Computed values

| crystal | space group | system | functional | result | measured |
|---|---|---|---|---|---|
| c-Zr3N4 | I-43d | Rh substituting for Zr, 1 in 12 | DFT (r2SCAN) | lattice constant a 6.783 Å; mean distance from the doped site to its 8 nearest neighbours 2.335 Å; change in volume per atom 0.259 % | - |
| Mo5NbP7Ta | P3m1 | arsenic atom occupying a phosphorus lattice site (site 2 of 7), 1 in 21 | DFT (r2SCAN) | lattice constant a 3.263 Å; lattice constant c 22.62 Å; mean distance from the doped site to its 6 nearest neighbours 2.551 Å; change in volume per atom 0.512 % | - |
| PtS3Se3Sn2 | P3m1 | - | r2SCAN+D3(BJ) | lattice constant a 3.703 Å; lattice constant c 17.45 Å | - |
| NdSBr | P21/c | - | DFT (PBEsol) | lattice constant a 6.924 Å; lattice constant b 6.974 Å; lattice constant c 6.797 Å; density 5.273 g/cm³; mean distance to the nearest neighbour 2.835 Å; β of the conventional cell 100.5 ° | a = 6.94, c = 6.91 Å (diffraction, on the paper's own axes), density = 5.1 g/cm³ (monoclinic, X-ray density) |
| Y2MnNi4P3 | P-4m2 | - | DFT (r2SCAN) | lattice constant a 3.856 Å; lattice constant c 9.657 Å | - |
| Se4VZr | P2/m | arsenic atom occupying a selenium lattice site (next to 1 V and 2 Zr), 25% As | r2SCAN+D3(BJ) | lattice constant a 5.959 Å; lattice constant b 3.547 Å; lattice constant c 6.231 Å; mean distance from the doped site to its 3 nearest neighbours 2.611 Å; change in volume per atom -3.474 % | - |
| Rb2Li2SiO4 | P-1 | - | DFT (r2SCAN) | lattice constant a 5.459 Å; lattice constant b 5.637 Å; lattice constant c 8.664 Å; density 3.601 g/cm³; mean distance to the nearest neighbour 1.964 Å; mean distance from Rb to its 5 nearest neighbours 2.941 Å | a = 5.47 Å (powder, Guinier-Simon X-ray diffraction, on the paper's own axes) |
| Mo2S3Te5W2 | P3m1 | chlorine atom occupying a sulfur lattice site (site 3 of 3), 1 in 12 | r2SCAN+rVV10 | lattice constant a 3.403 Å; lattice constant c 27.02 Å; mean distance from the doped site to its 3 nearest neighbours 2.535 Å; change in volume per atom 0.107 % | - |
| molybdenum diphosphide | Cmc2_1 | zirconium atom occupying a molybdenum lattice site, 1 in 12 | DFT (r2SCAN) | lattice constant a 3.200 Å; lattice constant b 11.24 Å; lattice constant c 5.014 Å; mean distance from the doped site to its 7 nearest neighbours 2.598 Å; change in volume per atom 1.905 % | - |
| AgNbPd14 | P4/mmm | platinum atom occupying a palladium lattice site (site 1 of 5), 1 in 28 | DFT (r2SCAN) | lattice constant a 5.607 Å; lattice constant c 7.721 Å; mean distance from the doped site to its 12 nearest neighbours 2.769 Å; change in volume per atom 0.057 % | - |
| HfO8Ti3 | Immm | sulfur atom occupying an oxygen lattice site (site 2 of 3), 1 in 32 | DFT (r2SCAN) | lattice constant a 6.069 Å; lattice constant b 6.527 Å; lattice constant c 6.888 Å; mean distance from the doped site to its 3 nearest neighbours 2.344 Å; change in volume per atom 3.934 % | - |
| PtAu8Ag6 | R-3 | - | DFT (r2SCAN) | lattice constant a 7.238 Å; lattice constant c 17.52 Å; density 15.15 g/cm³; mean distance to the nearest neighbour 2.776 Å; shortest distance between two atoms 2.769 Å | - |
| VMo4Ge3 | I4/mcm | - | DFT (r2SCAN) | lattice constant a 9.815 Å; lattice constant c 4.882 Å; density 9.217 g/cm³; mean distance to the nearest neighbour 2.547 Å; shortest distance between two atoms 2.441 Å | - |
| CGePb | P-3m1 | - | DFT (r2SCAN) | lattice constant a 3.834 Å; lattice constant c 9.616 Å; density 7.916 g/cm³; mean distance to the nearest neighbour 2.091 Å; shortest distance between two atoms 1.955 Å | - |
| calcium orthostannate | Pbam | hafnium atom occupying a calcium lattice site, 1 in 8 | hybrid DFT (HSE06) | lattice constant a 5.729 Å; lattice constant b 9.772 Å; lattice constant c 3.298 Å; mean distance from the doped site to its 7 nearest neighbours 2.227 Å; change in volume per atom 1.315 % | - |
| thallium monotelluride | C2/c | bismuth atom occupying a thallium lattice site, 1 in 16 | DFT (r2SCAN) | lattice constant a 14.63 Å; lattice constant b 13.16 Å; lattice constant c 6.321 Å; mean distance from the doped site to its 10 nearest neighbours 3.554 Å; change in volume per atom 1.707 % | - |
| ScSi2TaO8 | I-4 | Zr substituting for Sc, 1 in 4 | DFT (r2SCAN) | lattice constant a 4.680 Å; lattice constant c 10.33 Å; mean distance from the doped site to its 8 nearest neighbours 2.189 Å; change in volume per atom 0.563 % | - |
| rock-salt indium monoselenide | - | vanadium atom occupying an indium lattice site, 12.5% V | DFT (r2SCAN) | lattice constant a 5.815 Å; mean distance from the doped site to its 6 nearest neighbours 2.664 Å; change in volume per atom -2.358 % | - |
| 1T-PtS2 | P-3m1 | Co substituting for Pt, 1 in 9 | r2SCAN+rVV10 | lattice constant a 3.539 Å; lattice constant c 4.949 Å; mean distance from the doped site to its 6 nearest neighbours 2.281 Å; change in volume per atom -5.463 % | - |
| S5SeTeZn7 | R3m | - | DFT (r2SCAN) | lattice constant a 3.911 Å; lattice constant c 67.32 Å | - |
| tantalum disilicide | P3_212 | platinum atom occupying a silicon lattice site, 1 in 18 | DFT (r2SCAN) | lattice constant a 4.791 Å; lattice constant c 6.610 Å; mean distance from the doped site to its 14 nearest neighbours 2.857 Å; change in volume per atom 1.380 % | - |
| YVO4 | I41/amd | Dy substituting for Y, 1 in 6 | DFT (PBEsol) | lattice constant a 7.109 Å; lattice constant c 6.241 Å; mean distance from the doped site to its 8 nearest neighbours 2.357 Å; change in volume per atom 0.044 % | - |
| Co2NiRu | P3m1 | - | DFT (r2SCAN) | lattice constant a 2.564 Å; lattice constant c 8.139 Å | - |
| β-NOTa | P2_1/c | - | DFT (r2SCAN) | lattice constant a 4.980 Å; lattice constant b 5.042 Å; lattice constant c 5.196 Å | a = 4.968, b = 5.037, c = 5.185 Å (powder, on the paper's own axes) |
| GaLaPd | P-62m | indium atom occupying a palladium lattice site (next to 3 Ga and 6 La), 16.7% In | DFT (r2SCAN) | lattice constant a 7.310 Å; lattice constant c 4.345 Å; mean distance from the doped site to its 9 nearest neighbours 3.124 Å; change in volume per atom 2.949 % | - |
| Mo3Ta3V2 | Immm | - | DFT (r2SCAN) | lattice constant a 3.180 Å; lattice constant b 4.533 Å; lattice constant c 17.63 Å; density 12.19 g/cm³; mean distance to the nearest neighbour 2.650 Å; shortest distance between two atoms 2.546 Å | - |
| Hf3S3Se2Te | P3m1 | - | r2SCAN+D3(BJ) | lattice constant a 3.720 Å; lattice constant c 18.48 Å | - |
| MoSi2-type AlAu2 | - | chromium atom occupying an aluminum lattice site, 1 in 9 | DFT (r2SCAN) | lattice constant a 3.330 Å; lattice constant c 8.883 Å; mean distance from the doped site to its 14 nearest neighbours 2.950 Å; change in volume per atom 0.266 % | - |
| Nb2NiSi2 | Immm | vanadium atom occupying a niobium lattice site, 25% V | DFT (r2SCAN) | lattice constant a 3.610 Å; lattice constant b 5.007 Å; lattice constant c 7.616 Å; mean distance from the doped site to its 15 nearest neighbours 2.879 Å; change in volume per atom -2.597 % | - |
| Co4Ga3Ru | P4/mmm | - | DFT (PBEsol) | lattice constant a 2.689 Å; lattice constant c 12.76 Å; density 9.825 g/cm³; mean distance to the nearest neighbour 2.473 Å; mean distance from Ga to its 12 nearest neighbours 2.541 Å | - |
| AgIn3Pt2Y3 | P-62m | - | DFT (r2SCAN) | lattice constant a 7.746 Å; lattice constant c 3.816 Å; density 9.288 g/cm³; mean distance to the nearest neighbour 2.893 Å; shortest distance between two atoms 2.806 Å | - |
| Ni8Ge | I4/mmm | - | DFT (r2SCAN) | lattice constant a 7.404 Å; lattice constant c 3.528 Å | - |